compound & symmetry & system & functional & remark & computed band gap E$_g$ [eV] & experiment \\
\hline
Ag$_3$H$_4$LiPd$_2$ & Amm2 & - & rev-vdW-DF2 & - & 0.00 & - \\
ordered Hf$_{0.75}$Ti$_{0.25}$O$_2$ & P-42m & in the Hf$_3$ZrO$_8$ lattice & GW (G0W0 from PBE) & - & 5.33 & - \\
CdHgSe$_2$Te$_2$Zn$_2$ & Cmm2 & shear strain of +4.5% between the [010] and [100] directions & LAK & - & 0.75 & - \\
W3ReSe8 & P-6m2, #187 & under 4.5 GPa pressure & GFN1-xTB (tight binding) & - & 0.00 & - \\
Mn$_2$NiPdSb$_2$ & P-62m & - & DFT-PBE & - & 0.00 & - \\
ScAl3O6 & R3 & -1.5% biaxial strain in the (0001) plane & WC & - & 5.25 & - \\
W3MoSe4Te4 & Pmm2 & - & DFT (r2SCAN) & - & 0.80 & - \\
CdGeN$_2$ & P2$_1$/c & in the ZnGeN$_2$ lattice & DFT-PBEsol & - & 1.14 & - \\
AlBiO$_6$Sc$_2$ & R3 & - & DFT (LDA) & - & 2.78 & - \\
GdNaS$_2$ & R-3m & - & DFT (LDA) & - & 1.56 & GdNaS2 (R-3m): optical gap 3.76 eV (at room temperature, from photoluminescence excitation spectra, on an Eu-doped single crystal) \\
Ni$_2$Pd & I4/mmm & FM & DFT-PBE & - & 0.00 & - \\
BiSb$_3$Te$_6$ & R3m & (010) biaxial strain, ε$_∥$ = +4.5%, ε$_⊥$ = 0 & PBE+D3(BJ) & doubtful: the gap is so narrow that the bands may be crossed or inverted & 0.10 & unstrained BiSb3Te6 (alloy, R-3m): band gap 0.17 eV (FTIR absorption edge) \\
CaFe$_2$O$_{12}$Si$_4$ & C2 & - & HSE03 & not the ground state & 3.60 & - \\
VPBr & - & sheet, +2% biaxial strain in its plane & DFT (r2SCAN) & - & 0.00 & - \\
NbMnC & Pnc2 & +3.6% uniaxial strain along [001] & DFT-PBEsol & - & 0.00 & - \\
Hf$_2$O$_9$Pb$_3$Zr & Cmmm & - & DFT-PBEsol & - & 2.38 & - \\
Hg2Bi & P6/mmm & - & LAK & - & 0.00 & - \\
GeN$_4$Si$_2$ & Imma & -2.4% (001) biaxial strain & DFT-PBE & - & 1.91 & - \\
GaInPSb & P3m1 & (0001) biaxial strain, ε$_∥$ = +2.4%, ε$_⊥$ = 0 & DFT-PBE & - & 0.00 & - \\
O$_2$Sn & P6$_3$mc & +3% (0001) biaxial strain & PBE+D3 & - & 0.40 & unstrained O2Sn (P42/mnm): band gap 3.6 eV (bulk) \\
Fe2CoNiB4 & Pm & -1.5% biaxial strain in the (100) plane, other dimensions held & DFT-PBEsol & - & 0.00 & - \\
ordered Sn$_{0.75}$Ge$_{0.25}$Te & R3m & under uniaxial strain of -2.4% in the [11-20] direction & revPBE & doubtful: the gap is so narrow that the bands may be crossed or inverted & 0.08 & - \\
GeO$_4$Ti & P-42$_1$m & (001) biaxial strain, ε$_∥$ = -2.25%, ε$_⊥$ = 0 & DFT-PBE & - & 1.50 & - \\
AsBiCaMn & I-4m2 & in the BaMnAsBi lattice & DFT-PBE & - & 0.00 & - \\